DFT results

We ran DFT (PBEsol) on cubic GaAs (remark: doubtful) and found that its ρ_calc is 5.294 g cm⁻³. In the lab, it shows a density of 5.32 g/cm³ (semi-insulating).
We ran r2SCAN meta-GGA on CsRb3Au4 [Im-3m, no. 229] and found that its ρ_calc is 6.832 g cm⁻³, its average nearest-neighbour interatomic distance is 3.595 Å, its unit cell dimension a is 8.302 Å, its average distance from Cs to its 8 nearest neighbors is 3.595 Å and its average distance from Rb to its 8 nearest neighbors is 3.595 Å.
When W3MoSe4TeS3 [Pm, no. 6] is calculated with PBE+D3(BJ), the ρ_calc is 8.475 g cm⁻³, the average nearest-neighbour interatomic distance is 2.472 Å, the unit cell dimension a is 5.617 Å, the unit-cell parameter b is 3.254 Å, the lattice constant c is 12.72 Å and the conventional unit cell angle β is 90.22 deg.
We ran DFT (PBE) on Mo2WC3 [R32, no. 155] and found that its ρ_calc is 10.94 g cm⁻³, its average nearest-neighbour interatomic distance is 2.197 Å, its unit cell dimension a is 5.050 Å, its lattice constant c is 8.493 Å, its average distance from W to its 6 nearest neighbors is 2.196 Å and its average distance from Mo to its 6 nearest neighbors is 2.201 Å.
When Zr3Ti [Imm2, no. 44] is calculated with DFT (PBE), the ρ_calc is 6.087 g cm⁻³, the average nearest-neighbour interatomic distance is 3.072 Å, the unit cell dimension a is 3.182 Å, the unit-cell parameter b is 10.09 Å, the lattice constant c is 5.462 Å and the average distance from Zr to its 12 nearest neighbors is 3.146 Å.
We ran DFT (PBE) on Li4MnFe3As4O16 [Pm, no. 6] (remark: not the ground state) and found that its ρ_calc is 4.117 g cm⁻³, its average nearest-neighbour interatomic distance is 1.829 Å, its unit cell dimension a is 4.938 Å, its unit-cell parameter b is 6.137 Å, its lattice constant c is 10.73 Å and its conventional unit cell angle β is 90.09 deg.
We ran PBE+D3(BJ) on Tl6Al4Ga2S3Se9 [Cm, no. 8] and found that its ρ_calc is 5.869 g cm⁻³, its average nearest-neighbour interatomic distance is 2.547 Å, its unit cell dimension a is 6.727 Å, its unit-cell parameter b is 11.65 Å, its lattice constant c is 16.46 Å and its conventional unit cell angle β is 90.03 deg.
We ran DFT (PBE) on Ca3ZnO4 [P-43m, no. 215] and found that its ρ_calc is 3.152 g cm⁻³, its average nearest-neighbour interatomic distance is 2.134 Å, its unit cell dimension a is 5.085 Å and its average distance from Ca to its 4 nearest neighbors is 2.252 Å.
We ran DFT (PBE) on GaAl5P6 [Pmm2, no. 25] and found that its ρ_calc is 2.590 g cm⁻³, its average nearest-neighbour interatomic distance is 2.383 Å, its unit cell dimension a is 3.896 Å, its unit-cell parameter b is 11.69 Å, its lattice constant c is 5.500 Å and its average distance from P to its 4 nearest neighbors is 2.384 Å.
We ran DFT (PBEsol) on Cs2CdHgBr6 [Fm-3m, no. 225] and found that its ρ_calc is 5.237 g cm⁻³, its average nearest-neighbour interatomic distance is 2.973 Å, its unit cell dimension a is 11.03 Å, its average distance from Cd to its 6 nearest neighbors is 2.735 Å and its average distance from Hg to its 6 nearest neighbors is 2.780 Å.
When Hf6ZrTiO16 [Amm2] is calculated with DFT (PBEsol), the ρ_calc is 9.337 g cm⁻³, the average nearest-neighbour interatomic distance is 2.008 Å, the unit cell dimension a is 7.127 Å, the unit-cell parameter b is 7.090 Å, the lattice constant c is 10.32 Å and the average distance from Ti to its 4 nearest neighbors is 1.879 Å.
We ran r2SCAN meta-GGA on CdHg5Zn2S4Se4 [Amm2, no. 38] and found that its ρ_calc is 6.774 g cm⁻³, its average nearest-neighbour interatomic distance is 2.492 Å, its unit cell dimension a is 8.409 Å, its unit-cell parameter b is 8.292 Å, its lattice constant c is 11.88 Å and its average distance from Cd to its 4 nearest neighbors is 2.594 Å.
We ran DFT (PBEsol) on Sc3B2AlN6 [Cm, no. 8] and found that its ρ_calc is 3.196 g cm⁻³, its average nearest-neighbour interatomic distance is 1.699 Å, its unit cell dimension a is 11.79 Å, its unit-cell parameter b is 3.148 Å, its lattice constant c is 7.601 Å and its conventional unit cell angle β is 99.87 deg.
When Co3Au [Pm-3m, no. 221] is calculated with DFT (PBE), the ρ_calc is 12.19 g cm⁻³, the average nearest-neighbour interatomic distance is 2.621 Å, the unit cell dimension a is 3.707 Å, the average distance from Au to its 12 nearest neighbors is 2.621 Å and the average distance from Co to its 12 nearest neighbors is 2.621 Å.
When Sn2SiGeO8 [Imm2, no. 44] is calculated with DFT (PBEsol), the ρ_calc is 6.184 g cm⁻³, the average nearest-neighbour interatomic distance is 1.862 Å, the unit cell dimension a is 6.440 Å, the unit-cell parameter b is 6.470 Å, the lattice constant c is 6.008 Å and the average distance from Ge to its 6 nearest neighbors is 1.929 Å.
When CuAgTl2Sn4P8 [C2] is calculated with DFT (PBEsol), the ρ_calc is 5.588 g cm⁻³, the average nearest-neighbour interatomic distance is 2.428 Å, the unit cell dimension a is 8.204 Å, the unit-cell parameter b is 11.49 Å, the lattice constant c is 8.213 Å and the conventional unit cell angle β is 90.01 deg.
We ran DFT (PBEsol) on Ta5SbAs3 [Cm, no. 8] and found that its ρ_calc is 12.45 g cm⁻³, its average nearest-neighbour interatomic distance is 2.655 Å, its unit cell dimension a is 13.96 Å, its unit-cell parameter b is 3.405 Å, its lattice constant c is 9.717 Å and its conventional unit cell angle β is 133.8 deg.
When Cd3HgTe4 [P-43m] is calculated with DFT (PBEsol), the ρ_calc is 6.343 g cm⁻³, the average nearest-neighbour interatomic distance is 2.813 Å, the unit cell dimension a is 6.499 Å, the average distance from Hg to its 4 nearest neighbors is 2.821 Å and the average distance from Cd to its 4 nearest neighbors is 2.811 Å.
We ran DFT (PBEsol) on chalcopyrite CdGeP2 [I-42d] and found that its ρ_calc is 4.627 g cm⁻³, its average nearest-neighbour interatomic distance is 2.387 Å, its unit cell dimension a is 5.718 Å, its lattice constant c is 10.84 Å and its average distance from Cd to its 4 nearest neighbors is 2.540 Å. Measurements on it find a density of 4.48 g/cm³ (chalcopyrite) and a = 5.741, c = 10.775 Å.
When In4AsP2Sb [P-42m, no. 111] is calculated with r2SCAN meta-GGA, the ρ_calc is 5.203 g cm⁻³, the average nearest-neighbour interatomic distance is 2.623 Å, the unit cell dimension a is 6.115 Å, the lattice constant c is 6.128 Å, the average distance from P to its 4 nearest neighbors is 2.595 Å and the average distance from As to its 4 nearest neighbors is 2.654 Å.
When TlInS2 [I222, no. 23] is calculated with r2SCAN meta-GGA, the ρ_calc is 6.077 g cm⁻³, the average nearest-neighbour interatomic distance is 2.718 Å, the unit cell dimension a is 6.769 Å, the unit-cell parameter b is 7.854 Å, the lattice constant c is 7.881 Å and the average distance from Tl to its 4 nearest neighbors is 2.967 Å.
When Ba4SO3 [Pm-3m] is calculated with DFT (PBEsol), the ρ_calc is 5.440 g cm⁻³, the average nearest-neighbour interatomic distance is 2.885 Å, the unit cell dimension a is 5.770 Å, the average distance from O to its 6 nearest neighbors is 2.885 Å and the average distance from S to its 6 nearest neighbors is 2.885 Å.
We ran DFT (PBE) on MgZn2HgSe4 [Pmm2, no. 25] and found that its ρ_calc is 5.346 g cm⁻³, its average nearest-neighbour interatomic distance is 2.534 Å, its unit cell dimension a is 4.181 Å, its unit-cell parameter b is 8.331 Å, its lattice constant c is 5.988 Å and its average distance from Zn to its 4 nearest neighbors is 2.503 Å.
We ran DFT (PBEsol) on Zn3S2Se [Cm, no. 8] and found that its ρ_calc is 4.644 g cm⁻³, its average nearest-neighbour interatomic distance is 2.336 Å, its unit cell dimension a is 6.672 Å, its unit-cell parameter b is 11.56 Å, its lattice constant c is 6.674 Å and its conventional unit cell angle β is 109.5 deg.